1. Ta2Nb4C3N3 [P3m1]: PBE formation energy -0.85 eV per atom
2. GeSc2Se2Te2 [Imm2]: optB88-vdW formation energy -1.06 eV per atom
3. In4AsN3 [Pm-3m]: PBEsol formation energy 0.50 eV per atom
4. NaMgF3 [Pnma]: PBE (remark: doubtful: it includes the strain energy of another functional's geometry) formation energy -3.33 eV per atom [experimental value: formation enthalpy -1702 kJ/mol (powder, 298 K, precipitation calorimetry)]
5. WMoSi4 [C2/m]: PBE (remark: doubtful: it includes the strain energy of another functional's geometry) formation energy -0.40 eV per atom
6. NbO [Pm-3m]: MACE-MPA-0 (machine-learned potential) formation energy -2.08 eV per atom [experimental value: formation enthalpy -408.78 kJ/mol (298 K)]
7. Mo2WS3Se3 [Cm]: PBE+D3(BJ) formation energy -0.83 eV per atom
8. hR3-calcium disilicide: WC (remark: doubtful: it includes the strain energy of another functional's geometry) formation energy -0.41 eV per atom [experimental value: CaSi2 (6-layer polytype, R-3m): formation enthalpy -113.4 kJ/mol (powder, 298 K, Knudsen effusion mass spectrometry and microbalance)]
9. ordered Mg0.5Zn0.5O [P4/mmm]: LDA (remark: doubtful: it includes the strain energy of another functional's geometry) formation energy -2.33 eV per atom
10. Ti2CaSrO6 [I-42m]: PBEsol formation energy -3.27 eV per atom
11. NbTaSc2O8 [Immm]: RPBE (remark: doubtful: it includes the strain energy of another functional's geometry) formation energy -2.91 eV per atom
12. InTe (indium monotelluride) [P6_3/mmc], two-dimensional crystal, 1 layer: r²SCAN+rVV10 formation energy -0.38 eV per atom